NpFe₂Si₂ (neptunium iron silicide) (space group I4/mmm, tetragonal) ((001) biaxial strain, ε = +4.5%) was studied in GGA-PBEsol (remark: without LO-TO splitting), where its top zone-centre optical mode equals 432 1/cm.
Ru₃MoN₂ (ruthenium molybdenum nitride) (space group P3m1, trigonal) was studied in r²SCAN+rVV10, where its DOS near EF (about ±0.2 eV) equals 0.717 states/eV per atom.
the La-Cu-Ag compound La₈Cu₂Ag (space group C2/m, monoclinic) was studied in HSE06 hybrid DFT, where its calculated energy gap equals 0.00 eV.
Within r2SCAN meta-GGA, AuGa₄Sb (gold gallium antimonide) (space group R3̄m, rhombohedral) is found to have a DOS near EF (about ±0.2 eV) of 0.377 states/eV per atom.
the Ta-Mn-Ni compound Ta₅Mn₄Ni (space group P4/mmm, tetragonal) (at 4 gigapascals) was studied in GGA-PBEsol, where its cell volume per atom equals 13.7 Å3/atom.
2H-WTe₂ (space group P6₃/mmc, hexagonal) was studied in rev-vdW-DF2, where its cell volume per atom equals 25.5 Å3/atom.
ZrRuCoGe (zirconium ruthenium cobalt germanide) (space group F4̄3m, cubic) was studied in PET-OMat-S (machine-learned potential), where its E_f equals -0.44 eV per atom.
Within r2SCAN meta-GGA, CrCdO2 (space group R-3m) is found to have a DOS near EF (about ±0.2 eV) of 0.348 states/eV per atom, an average Fermi velocity of 3.758 10⁵ m/s, a spin polarisation near the Fermi level of 63.68 % and a max. atomic spin moment ms of 2.684 μ_B.
Within HSE06 hybrid DFT, Ag₂CdSiSe₂Te₂ (space group Fmm2, orthorhombic) is found to have a longest center-to-vertex distance in the Se coordination polyhedron of 2.766 Å.
Within r2SCAN meta-GGA, the Pd-Co-Pt-Ni compound Pd₂Co₃Pt₂Ni (space group I4̄m2, tetragonal) (lattice fixed to that of Fe₂Co₃Pt₂Ni) is found to have a DOS near EF (about ±0.2 eV) of 0.793 states/eV per atom, a spin polarisation near the Fermi level of -59.64 % and a max. atomic spin moment ms of 2.107 μ_B.
Y₂Mn₃FeSi₄ (yttrium manganese iron silicide) (space group P4̄m2, tetragonal) (shear strain of +1.5% between the [001] and [110] directions) was studied in r2SCAN meta-GGA (remark: doubtful: the run may have ended in a false, metastable or unconverged electronic or spin state), where its magnetic moment equals 0.76 μ_B/atom.
Within DFT-LDA, Cr₃C₂ (chromium carbide) (space group Cmcm, orthorhombic) (+2.4% [010] uniaxial strain, lateral dimensions fixed) is found to have a DOS near EF (about ±0.2 eV) of 0.726 states/eV per atom.
ZrGa3 (space group I4/mmm) was studied in HSE06 hybrid DFT, where its DOS near EF (about ±0.2 eV) equals 0.228 states/eV per atom and its average Fermi velocity equals 9.122 10⁵ m/s.
Within MACE-MPA-0 (machine-learned potential), Ti₂SiCrC₄ (space group P3m1, trigonal) is found to have an elastic tensor component C44 of 53.18 GPa, a Hill-averaged Poisson ratio of 0.321, a longitudinal sound speed in the polycrystalline material of 7.801 km s⁻¹, an aggregate shear-wave velocity VS of 4.009 km s⁻¹ and a Debye temperature (elastic) of 587.4 K.
Within DD-r²SCANH, InSb3STe5 (space group Cm) is found to have a calculated min. direct gap of 0.698 eV.
Within r2SCAN meta-GGA, AuSn (space group Cmmm) is found to have a cell volume per atom of 21.9 Å3/atom. Measurements on AuSn (P63/mmc) find a volume of 22.35 Å³/atom (diffraction).
Within PET-OMat-S (machine-learned potential), Pt7Ni4 (space group P-1) (-1% biaxial strain in the (010) plane) is found to have a cell volume per atom of 13.9 Å3/atom.
Ti₅Te₄ (titanium telluride) (space group I4/m, tetragonal) (at 1 gigapascals) was studied in GGA-PBEsol, where its DOS near EF (about ±0.2 eV) equals 0.724 states/eV per atom.
Within r²SCAN+rVV10+SOC, CCl₃F₃Ge (space group C2/m, monoclinic) (+2% axial strain in the [100] direction) is found to have a cell volume per atom of 21.2 Å3/atom.
the Pt-Cu compound Pt₅Cu (space group Cmmm, orthorhombic) (lattice fixed to that of Pt₅Au) was studied in r2SCAN meta-GGA, where its average distance from each atom to its closest neighbor equals 2.765 Å and its mean distance between the copper site and the 12 closest atoms equals 2.789 Å.
Within BEEF-vdW, Sn₃Pt₂S₁₀ (tin platinum sulfide) (space group P3̄m1, trigonal) is found to have a hole effective mass (harmonic mean over directions) of 1.142 m0.
CaCu₆Ge₂ (calcium copper germanide) (space group P4/mmm, tetragonal) was studied in HSE06 hybrid DFT, where its E_f equals -0.18 eV per atom.
Within DD-RSH-CAM, γ-Si3N4 (space group Fd-3m) (-1.5% biaxial strain in the (111) plane) is found to have a strong-absorption onset (α = 10 μm⁻¹) of 8.050 eV, a R at 589 nm of 12.52 %, a real part of the complex refractive index at 589 nm of 2.095, an imaginary refractive index (589 nm) of 0.000, a real part of the complex refractive index at 193 nm of 2.376 and an imaginary refractive index (193 nm) of 0.010. Measurements on unstrained Si3N4 (amorphous) find a refractive index of 2 (transparent range).
epsilon-TeI₄ (+1.5% axial strain in the [001] direction) was studied in PET-MAD-S 1.6+D3(BJ) (machine-learned potential), where its cell volume per atom equals 42.3 Å3/atom.